Computed values

MoRe6Co [P-6m2], +2% biaxial strain in the (11-20) plane / PBEsol / lattice constant a: 5.508 Å / lattice parameter c: 4.489 Å / mass per unit volume: 18.25 g cm⁻³ / mean NN distance: 2.654 Å / shortest Mo–neighbor distance in the first coordination shell: 2.679 Å / longest center-to-vertex distance in the Mo coordination polyhedron: 2.763 Å
CuCo$_{2}$Ge$_{2}$ [Pmma] / LDA / density of states within about 0.2 eV of the Fermi energy: 0.715 states/eV per atom / spin polarization P close to the Fermi level: -2.23 % / highest spin magnetic moment among all atomic sites: 0.045 μB
Li$_{2}$O [Pn$\bar{3}$m] / LDA / average electron effective mass: 0.54 m0
Te-I / r2SCAN+D3(BJ) / bulk modulus B$_{0}$: 22 GPa; vs experiment: bulk modulus 23.3 GPa (298 K)
KNO$_{3}$ [Pmmn], starting from the P21/c structure / LDA / total-energy difference E − E_Pnma: -1.79 meV per atom
TiPtGe [F$\bar{4}$3m], with the lattice vectors of HfPtGe / PBEsol / static ε$_{r}$: 27.6
cubic SrTiO$_{3}$ [Pm$\bar{3}$m] / HSE06 / calculated energy gap: 3.35 eV; vs experiment: band gap 3.3 eV (perovskite)
α-cristobalite-type CO$_{2}$, at p = 9 GPa / optB88-vdW / atomic volume: 7.2 Å^3/atom; vs experiment: CO2 (Pa-3) at ambient pressure: volume 14.82 Å³/atom (150 K, diffraction)
hexagonal BN, at p = 1.5 GPa / mBJ / calculated min. direct gap: 5.157 eV; vs experiment: BN (hexagonal (layered), P63/mmc): smallest direct gap 6.42 eV (film, 300 K, photocurrent excitation spectroscopy)
SrVS$_{3}$ [P6$_{3}$/mmc] / MACE-MPA-0 (machine-learned potential) (remark: without LO-TO splitting) / ω$_{max}$(Γ): 360 cm⁻¹
Ag$_{2}$PbSnTe$_{4}$ [I$\bar{4}$], (001) plane strained biaxially by +1.6% / PBEsol / lattice constant a: 6.617 Å / lattice parameter c: 13.10 Å / mass per unit volume: 6.089 g cm⁻³ / mean NN distance: 2.805 Å / shortest Te–neighbor distance in the first coordination shell: 2.747 Å / longest center-to-vertex distance in the Te coordination polyhedron: 3.111 Å
MgV$_{2}$O$_{4}$ [I4$_{1}$/amd], (001) plane strained biaxially by +1% / PBEsol (remark: doubtful: differences from other cells or methods may come from unequal k-meshes, smearings or other settings) / highest spin magnetic moment among all atomic sites: 1.264 μB; vs experiment: unstrained MgV2O4 (I41/amd): ordered moment 0.7 μB (for V, neutron diffraction)
Hf$_{3}$GeO$_{8}$ [Cmmm] / LAK / calculated energy gap: 2.02 eV
InGaO$_{3}$ [Cm], uniaxial [010] strain of -1.2% / r2SCAN / average electron effective mass: 0.21 m0
HfZr [P-6m2] / PBE / lattice constant a: 3.215 Å / lattice parameter c: 5.120 Å / mass per unit volume: 9.769 g cm⁻³ / mean NN distance: 3.162 Å
ZrGe$_{2}$WO$_{8}$ [Cmm2] / PBEsol / ΔH$_{f}$: -2.16 eV/atom
Fe$_{7}$Co$_{6}$Ni [P2/m], (001) plane strained biaxially by -0.5% / revPBE / density of states within about 0.4 eV of the Fermi energy: 0.754 states/eV per atom / spin polarization P close to the Fermi level: -62.50 % / highest spin magnetic moment among all atomic sites: 2.799 μB
KIn$_{2}$CrF$_{10}$ [Pmma] / PBE+U / net magnetic moment μ: 0.00 μ_B/atom
Al$_{6}$As$_{5}$Sb [Cm] / PBE (remark: doubtful: it includes the strain energy of another functional's geometry) / ΔH$_{f}$: -0.41 eV/atom
BaPb [Cmcm] / AM05 / atomic volume: 40.5 Å^3/atom
beta-GaS [P6$_{3}$/mmc] / PBE+D3(BJ) / calculated energy gap: 1.56 eV; vs experiment: band gap 2.5 eV
YSiGeTaO8 [I-4m2] / LDA / hole effective mass m$_{h}$* harmonically averaged over directions: 2.440 m0
Al3P2As [P3m1], on the lattice of Ga3P2As / MACE-MPA-0 (machine-learned potential) / G$_{VRH}$: 41.37 GPa / isotropic Young's modulus in the Voigt–Reuss–Hill (VRH) scheme: 107.3 GPa / elastic stiffness c11: 152.9 GPa / elastic stiffness c12: 60.53 GPa / elastic stiffness c13: 50.89 GPa / elastic stiffness c33: 163.9 GPa
cubic PbTiO$_{3}$, input space group Pmmm, No. 47 / PBE+U / calculated min. direct gap: 1.991 eV